| Compound | Symmetry | System | Method | Remark | Calculated minimum direct band gap [eV] | observed |
|---|---|---|---|---|---|---|
| Ba2ZnB6O12 | R-3 | - | HSE06@PBE | - | 6.950 | - |
| TiSiC2 | P6_3mc | [0001] axis strained uniaxially by -1.6% | GLLB-SC | - | 2.063 | - |
| GaY2BN4 | P3m1 | - | HSE06@PBE | - | 2.147 | - |
| GeSi2 | I-4m2 | +1% biaxial strain parallel to (001), zero out-of-plane strain | GFN1-xTB (tight binding) | - | 0.559 | - |
| ordered AgI0.5Br0.5 | P4/mmm | - | r²SCAN | - | 2.953 | - |
| SnZrGe2O8 | Pmm2 | - | HSE06@PBE | - | 2.268 | - |
| TiSiO4 | P2 | - | optB88-vdW | - | 3.641 | - |
| InAlAs2 | Pmn21 | on the lattice of GaAlAs2 | GGA-PBEsol | - | 0.969 | - |
| lanthanum aluminum oxide (LaAlO3) | P3m1 | - | GGA-PBEsol | - | 2.524 | LaAlO3 (R-3c): band gap = 5.6 eV (single crystal, optical measurement) |
| AlB5N6 | R3 | at 4 GPa | GGA-PBE | - | 5.708 | - |
| trigonal selenium | P3_221 | (0001) biaxial strain, ε = +0.5% | PBE+D3(BJ) | doubtful: it relaxed to a cell whose proportions differ from the given one's by over 8% | 0.560 | unstrained Se (P3221): smallest direct gap = 1.95 eV (at an unstated temperature) |
| wurtzite InN | P63mc | +0.75% uniaxial strain along [1-100] | HSE | - | 0.480 | unstrained InN (P63mc): band gap = 0.7 eV (300 K, direct) |
| bismuth(III) phosphate (BiPO4) | P2_1/c | constrained to the BiAsO4 lattice | B3LYP | - | 5.431 | - |
| Mg2PBr | P3m1 | (0001) biaxial strain, ε = -3.6% | GW (G0W0@LDA) | - | 2.566 | - |
| CsMgF3 | Pm-3m | - | HSE06@PBE | - | 8.797 | - |
| Tl2SnPbI6 | P4/m | - | rSCAN | - | 1.269 | - |